{"formula": "rhombohedral CaPdF6 (01-12) deposited on rhombohedral CaPtF6 (01-12)", "xc": "r2SCAN+rVV10", "work of separation W_sep [J/m²]": 0.944, "minimum interfacial distance [angstrom]": 2.26, "dipole potential step across the interface [eV]": -0.122}
{"formula": "P63/mmc SrCuAs(10-10) on P4/nmm NaMgAs(001)", "xc": "r2SCAN+rVV10", "work of separation W_sep [J/m²]": 0.781, "minimum interfacial distance [angstrom]": 2.38, "dipole potential step across the interface [eV]": 1.35}
{"formula": "WO3", "sg": "Fd-3m", "xc": "r2SCAN meta-GGA", "cell volume per atom [Å^3/atom]": 16.8, "experiment": "WO3 (P21/c): volume = 13.22 Å³/atom (diffraction)"}
{"formula": "V (110)/MgTiO3 (10−14) interface", "xc": "r2SCAN+rVV10", "remark": "this method failed a lab check: a work of adhesion's change between two substrates", "work of separation W_sep [J/m²]": 2.45, "work of adhesion (capped at twice the metal surface energy) [J/m²]": 2.45, "contact angle [°]": 99.4}
{"formula": "trigonal MgI2 (0001) on a tetragonal K2HgO2 (110) substrate", "xc": "r2SCAN+rVV10 with HSE06 band edges", "valence band offset (MgI2 relative to K2HgO2) [eV]": -1.40, "conduction band offset (MgI2 relative to K2HgO2) [eV]": -0.553}
{"formula": "Au3Ba on amorphous SiO2", "xc": "r2SCAN meta-GGA", "remark": "a learned potential made the glass", "WF_eff [eV]": 3.02, "vacuum WF of the gate electrode with the dielectric removed [eV]": 1.96, "work of adhesion Wad for rigid separation [J/m²]": 1.03}
{"formula": "Ta (110)/corundum-type Al2O3 (01−12) interface", "xc": "r2SCAN+rVV10 with HSE06 band edges", "n-SBH [eV]": 3.57}
{"formula": "hexagonal Ti (0001) contact on cubic CsBr (110)", "xc": "r2SCAN+rVV10 with HSE06 band edges", "remark": "this method failed a lab check: a barrier's change between two metals on one substrate", "n-SBH [eV]": 0.845, "p-SBH [eV]": 4.72}